PBE0 gives LaB6 [No. 221] a second-order elastic constant C33 of 496 GPa, a second-order elastic constant C44 of 88.2 GPa and a second-order elastic constant C66 of 88.2 GPa. In the lab, LaB6 (Pm-3m) shows a C44 of 90.1 GPa (single crystal, 300 K, sound velocity). r2SCAN-L gives rock-salt YbAs a cell parameter a of 5.797 angstrom. As measured, it has a = 5.698 Å (NaCl type). revPBE+D3 gives Tl2Cd2(SO4)3 [P213] (remark: D3 may have made this false) a calculated VBM–CBM gap of 4.2 eV. DFT (PBE) predicts that CsCdAuS2 [No. 67] has a cell parameter a of 6.847 angstrom, a cell parameter along the b axis of 14.193 angstrom and a unit-cell parameter c of 6.217 angstrom. Experiment gives it a = 6.583, b = 14.055, c = 6.037 Å (diffraction, on the paper's own axes). B3LYP predicts that rock-salt PbSe [Fm-3m] (on the r2SCAN+rVV10 structure) has a calculated smallest direct band-gap energy Eg,dir of 1.21 eV. When it is measured, the smallest direct gap is 0.29 eV (rocksalt, 300 K, direct). DFT (PBEsol) gives spinel ZnGa2O4 a cell parameter a of 8.339 angstrom. In the lab, it shows a = 8.32 Å (spinel). DFT (PBE) gives Mo [No. 229] a cell parameter a of 3.161 angstrom. In the lab, it shows a = 3.15 Å (bcc, 298 K). r2SCAN meta-GGA predicts that KI [No. 225] has a formation energy from the elements of -1.7 eV/atom. As measured, it has a formation enthalpy of -327.9 kJ/mol (compiled standard enthalpy). revPBE+D3 predicts that hcp Cd has a B0 of 58 GPa. Experimentally, Cd (P63/mmc) has a bulk modulus of 46.7 GPa (hcp). r2SCAN meta-GGA predicts that Ba2SmInSe5 [No. 36] has a cell volume per atom of 31 Å3/atom. Measurements on it find a volume of 29.67 Å³/atom (153 K, diffraction). PBE0 predicts that chalcopyrite AgFeSe2 (remark: in its own antiferromagnetic order) has a magnetization M of 0.0 μ_B/atom. rev-vdW-DF2 predicts that CeS [No. 225] has a B0 of 84 GPa. Experimentally, it has a bulk modulus of 82 GPa (powder, isothermal, static compression). RPBE gives chalcopyrite TlCuSe2 a cell parameter a of 6.049 angstrom and a unit-cell parameter c of 12.201 angstrom. In experiments on it, a = 5.844, c = 11.65 Å (chalcopyrite, 298 K, low-temperature form). DFT-LDA predicts that β-Mo2N has a formation energy from the elements of -0.6 eV/atom. In experiments on it, the formation enthalpy is -81.89 kJ/mol (powder, 298 K, combustion calorimetry). HSEsol gives cubic perovskite RbMnF3 a Mn spin magnetic moment ms of 4.23 Bohr magnetons. r2SCAN+rVV10 gives montebrasite (LiAl(PO4)(OH)) a formation energy from the elements of -2.6 eV/atom.